RbAu4In2 (I4/mcm): calculated and measured properties

Volume. In the lab it is 23.06 Å³/atom (293 K, diffraction). Calculations give 24.68 Å³/atom with PET-OMat-S (machine-learned potential), 23.99 Å³/atom with PET-MAD-S 1.6 (machine-learned potential), 23.03 Å³/atom with DFT-PBEsol, 23.68 Å³/atom with DFT-r2SCAN, 24.55 Å³/atom with DFT-PBE and 23.13 Å³/atom with r²SCAN+rVV10.

Lattice constant a. Measurements give 8.835 Å (293 K, diffraction). Calculations give 8.987 Å with DFT-r2SCAN and 8.834 Å with DFT-PBEsol.

Lattice constant c. Experiment gives 8.274 Å (293 K, diffraction). Calculations give 8.263 Å with DFT-PBEsol and 8.266 Å with DFT-r2SCAN.